| compound | space group | system | theory | remark | result | lab value |
|---|---|---|---|---|---|---|
| CrVS4 | P-6m2 | (0001) plane strained biaxially by -0.75% | DFT-LDA | doubtful | V/N 15.1 Å³/atom | - |
| Sb4S3Te3 | C2/m | +1.5% biaxial strain in the (100) plane | PBE+D3(BJ) | - | V/N 28.6 Å³/atom | - |
| Co3Cu3Al2 | Fmmm | - | MACE-MPA-0 (machine-learned potential) | - | E_form -0.17 eV per atom | - |
| silver chromium disulfide (AgCrS2) | R3m | - | GGA-PBE | - | calculated band gap 0.77 eV | - |
| Fe2CoPt3Ni2 | Pmm2 | - | MACE-MPA-0 (machine-learned potential) | - | lowest Γ-point phonon frequency excluding acoustic modes (imaginary reported as negative) 89.13 cm-1 | - |
| TaMo2CN2 | Cm | - | GGA-PBEsol | - | shortest C nearest-neighbour distance 2.175 Å; maximum distance from C to its first-shell neighbors 2.215 Å | - |
| MnZn4Se5 | R3m | - | GGA-PBEsol | - | crystallographic density Dx 5.170 g/cc; mean nearest-neighbour distance 2.448 Å; a-axis length 4.010 Å; c lattice constant 49.22 Å; mean bond length between the Mn site and its 4 nearest neighbours 2.492 Å | Zn0.8Mn0.2Se (alloy, wurtzite, P63mc): density 5.0685 g/cm³ (X-ray density, X-ray diffraction) |
| BaPSe3 | P21/c | - | HSE06@PBE | - | calculated band gap 3.08 eV | - |
| Mg2TlGa | F-43m | - | rSCAN | - | average DOS within approximately ±0.2 eV of the Fermi level 0.379 states/eV per atom | - |
| ScSn3Si4 | Pm-3m | lattice fixed to that of ScSn3As4 | GGA-PBE | - | mean nearest-neighbour distance 2.872 Å; mean bond length between the Si site and its 6 nearest neighbours 2.872 Å | - |
| CrTiCN | R3m | (0001) plane strained biaxially by -1% | GGA-PBEsol | doubtful | maximum local spin moment 1.234 Bohr magnetons | - |
| rutile SnO2 | P42/mnm | +3% biaxial strain in the (001) plane | rigid-ion Morse (force field) | without LO-TO splitting | highest phonon wavenumber at q = 0 (without LO–TO splitting) 791 cm-1 | unstrained SnO2 (rutile, P42/mnm): highest zone-centre phonon 779.2 cm⁻¹ (powder, Raman) |
| GeBi2Te4 | R-3m | - | rev-vdW-DF2 | - | V/N 32.5 Å³/atom | volume 29.61 Å³/atom (diffraction) |
| NiAs-type molybdenum mononitride | - | (11-20) plane strained biaxially by +1.5% | rSCAN | - | average DOS within approximately ±0.2 eV of the Fermi level 0.487 states/eV per atom; average vF 6.811 10⁵ m/s | - |
| CuPt-ordered In0.5Al0.5P | - | (0001) plane strained biaxially by -3.6% | GGA-PBEsol | - | CBM effective mass 0.30 m0 | - |
| lead zirconate (PbZrO3) | Amm2 | +1.5% strain along the [010] axis, no transverse cell relaxation | HSE06@PBE | - | calculated band gap 3.64 eV | - |